Simulation summary

Q: What does DFT (PBEsol) give for Pt8Ru [I4/mmm, tetragonal]?
A: The volume per atom is 14.8 Å^3/atom.

Q: What does rVV10 give for GeMnSe4 [C2/m, monoclinic] (remark: without LO-TO splitting)?
A: The highest optical phonon frequency at Γ is 259 cm^-1.

Q: What does PET-MAD-S 1.6 (machine-learned potential) give for Ga2HfMgN4 [P2/m, monoclinic]?
A: The frequency of the lowest Γ-point optical mode (negative values denote imaginary frequencies) is 84.28 cm^-1.

Q: What does DFT (PBEsol) give for AlCo4Mn3 [Cmmm, orthorhombic] (Cmmm chemical order, 42% hetero-pairs)?
A: The net magnetic moment μ is 1.50 μ_B/atom.

Task: estimate the SCAN result for HgPb3S4 [P1, triclinic] (remark: doubtful: it includes the strain energy of another functional's geometry).
Answer: heat of formation -0.47 eV/atom

Q: What does SCAN+rVV10 give for MoTa2Se3Te3 [P3m1]?
A: The DOS within ~0.2 eV of EF is 0.504 states/eV per atom.

Q: What does AM05 give for AgCo2Nb [P4/mmm, tetragonal] (P4/mmm chemical order, 33% hetero-pairs)?
A: The theoretical VBM–CBM gap is 0.00 eV.

Q: What does PET-OMat-S (machine-learned potential) give for B2GaInP4 [P1, triclinic]?
A: The shear modulus (VRH average) is 56.84 GPa, the Young's modulus (Voigt–Reuss–Hill average) is 143.1 GPa, the largest normal-mode wavenumber at the simulation cell's Brillouin-zone center is 638.0 cm^-1, the configurational energy (Amm2 ordering taken as zero) is -5.273 meV per atom, the Hill-averaged Poisson ratio is 0.259 and the Vickers hardness HV from an empirical formula is 8.583 GPa.

Q: What does r²SCAN+SOC give for L12 Fe3Pt (remark: doubtful: the cells may differ in a second way, such as a distortion that only some of them made, so their differences needn't come from the stated change)?
A: The DOS within ~0.2 eV of EF is 0.966 states/eV per atom.

Q: What does LAK give for LaNO2Zr [Pmma, orthorhombic] (constrained to the LaTiNO2 lattice)?
A: The electron effective mass is 0.52 m0.

Q: What does SCAN give for triiron carbide [P6_322, hexagonal] (ε_biax = -2.25% in the (0001) plane, all other strains zero)?
A: The DOS within ~0.2 eV of EF is 0.523 states/eV per atom, the spin polarisation in the vicinity of the Fermi level is -25.41 % and the highest spin magnetic moment among all atomic sites is 2.239 μB.

Task: estimate the DFT-LDA result for LaRuIrAsP [C2221].
Answer: DOS within ~0.4 eV of EF 0.526 states/eV per atom

Q: What does DFT (PBEsol) give for Hf3VN [Pm-3m] (on the lattice of Hf3TaN)?
A: The DOS within ~0.2 eV of EF is 0.790 states/eV per atom and the highest spin magnetic moment among all atomic sites is 0.000 μB.

Q: What does optB88-vdW give for Mn4PbSc4Si3 [I4mm, tetragonal] (ferromagnetic (110) sheets with alternating magnetization)?
A: The net magnetic moment μ is 0.00 μ_B/atom.

Q: What does DFT (PBEsol) give for Ba2PdCu3Ga4 [P-4m2]?
A: The bulk modulus is 60 GPa.

Q: What does DFT-LDA give for magnesium telluride [R-3m, rhombohedral]?
A: The bulk modulus is 25 GPa.

Task: estimate the v2-sregTM result for Co4Ge6Hf [I-42m, tetragonal] (remark: doubtful: the average over energy may be far from the value at the Fermi level itself, and can even change the other way).
Answer: DOS within ~0.4 eV of EF 0.510 states/eV per atom

Q: What does DFT (PBEsol) give for MnPd8 [I4/mmm, tetragonal] (ferromagnetic (110) sheets with alternating magnetization)?
A: The DOS within ~0.4 eV of EF is 1.305 states/eV per atom and the highest spin magnetic moment among all atomic sites is 3.888 μB.

Task: estimate the r²SCAN-L result for Al2RhTi2 [R3m, rhombohedral].
Answer: DOS within ~0.2 eV of EF 0.867 states/eV per atom

Q: What does rev-vdW-DF2 give for HfTiSSe2Te [Pm]?
A: The volume per atom is 24.2 Å^3/atom.

Task: estimate the hybrid DFT (HSE06) result for rock-salt indium monophosphide [Fm-3m, cubic] (uniaxial strain ∥ [110]: +2.4%).
Answer: volume per atom 20.7 Å^3/atom
As measured, unstrained InP (F-43m) has a volume of 25.27 Å³/atom (diffraction).

Task: estimate the revTPSS result for MoNb3Ru2 [P4/mmm, tetragonal] (ε_biax = +2% in the (001) plane, all other strains zero).
Answer: theoretical VBM–CBM gap 0.00 eV

Task: estimate the MACE-MPA-0 (machine-learned potential) result for BaNdV2O5 [P4/mmm].
Answer: c44 39.19 GPa, Hill-averaged Poisson ratio 0.328, polycrystalline longitudinal sound velocity 5.515 km/s, vt (polycrystal) 2.792 km/s and Debye temperature derived from elastic moduli 385.5 K

Q: What does DFT (PBEsol) give for CdTa2 [Fmmm, orthorhombic] (remark: without LO-TO splitting)?
A: The highest optical phonon frequency at Γ is 174 cm^-1.

Task: estimate the PET-MAD-S 1.6 (machine-learned potential) result for Ta5Pd2 [I4/mmm] (+2.4% uniaxial strain along [100]).
Answer: E(ε) − E(0) 1.278 meV per atom and longitudinal stress in uniaxial tension (+) or compression (−) 0.971 GPa

Task: estimate the rVV10 result for Se5Ta2 [Pmmn, orthorhombic].
Answer: mh* (harmonic average over directions) 0.725 m0

Task: estimate the HSE06+D3 result for C8H10 [P21/c].
Answer: theoretical VBM–CBM gap 5.36 eV

Q: What does SCC-DFTB+LJ (tight binding) give for C20H16 [P-1, triclinic]?
A: The theoretical VBM–CBM gap is 3.74 eV.

Q: What does hybrid DFT (HSE06) give for AuCa2IO2 [R-3m, rhombohedral] ((10-10) biaxial strain, ε = -0.75%)?
A: The theoretical lowest direct bandgap is 3.764 eV and the median of the optical transition energies is 7.887 eV.

Task: estimate the hybrid DFT (HSE06) result for Cs2HfNa2Te4 [C222, orthorhombic].
Answer: theoretical VBM–CBM gap 2.90 eV

Task: estimate the hybrid DFT (HSE06) result for Cu2Nb [I4/mmm, tetragonal].
Answer: Debye temperature derived from elastic moduli 306.7 K

Task: estimate the hybrid DFT (HSE06) result for Mg2Pd5P2 [P4/mmm].
Answer: DOS within ~0.2 eV of EF 0.171 states/eV per atom